- Ag2MgGeTe4 (I-4): DFT-HSE06 volume 32 A^3/atom
- W-Nb compound W2Nb5 (R-3m): MACE-MPA-0 (machine-learned potential) volume 18 A^3/atom
- Y4RuAg3 (P4/mmm): DFT-PBEsol volume 22 A^3/atom
- mercury tin selenide (HgSn4Se5) (I4/m): DFT (LDA) volume 25 A^3/atom
- Ca-Cu-Al-Sn compound Ca3CuAl3Sn2 (P-62m): PET-OMAD-S (machine-learned potential) volume 22 A^3/atom
- W (Pm-3n), +1.5% biaxial strain in the (001) plane: DFT-PBEsol volume 16 A^3/atom [lab value: unstrained W (Pm-3n): volume 16.42 Å³/atom (diffraction)]
- In5As2Sb3 (R3m), (11-20) biaxial strain, ε = +0.75%: PET-OMAD-S (machine-learned potential) volume 32 A^3/atom
- SrGe4O9 (C2): HISS volume 12 A^3/atom [lab value: SrGe4O9 (P321): volume 12.60 Å³/atom (293 K, diffraction)]
- MgZn4Se2Te3 (I-4m2), -1.2% axial strain in the [001] direction: SevenNet-l3i5 (machine-learned potential) volume 28 A^3/atom
- potassium cadmium antimonide (KCdSb) (P63/mmc): DFT-PBEsol volume 33 A^3/atom
- B2 AuMg (Pm-3m): MACE-MPA-0 (machine-learned potential) volume 18 A^3/atom [lab value: volume 17.48 Å³/atom (diffraction)]
- aluminum selenide (AlSe) (R3m): HSE06+D3(BJ) volume 24 A^3/atom
- zinc sulfide (ZnS) (R3m): Stillinger-Weber (force field) volume 20 A^3/atom [lab value: ZnS (P63mc): volume 19.81 Å³/atom (diffraction)]
- CrB-type TaB: DFT-HSE06 volume 11 A^3/atom [lab value: volume 11.21 Å³/atom (diffraction)]
- Ti-Rh-Zn compound Ti3RhZn2 (P4mm): DFT-HSE06 volume 15 A^3/atom
- CdAlSbSe (R3m): DFT-r2SCAN volume 29 A^3/atom
- Hg2CuTi-type Ti2CoGa: DFT-r2SCAN (remark: doubtful) volume 14 A^3/atom
- lead zinc sulfide (Pb2ZnS3) (C2/m): DFT-PBEsol volume 23 A^3/atom
- YGaN2 (P2/m): DFT-HSE06 volume 12 A^3/atom
- Ru-Pt compound RuPt3 (P4/mmm): r2SCAN+SOC volume 15 A^3/atom
- YCuOSe (P4/nmm), at 2.5 GPa: DFT (LDA) volume 15 A^3/atom
- tantalum zirconium vanadium nitride (Ta3ZrVN5) (P3m1): DFT-PBEsol volume 10 A^3/atom
- W-V compound WV2 (Fd-3m): DFT-PBEsol volume 14 A^3/atom
- magnesium zinc yttrium silicide (MgZn3Y2Si4) (Fmmm): DFT-PBEsol volume 18 A^3/atom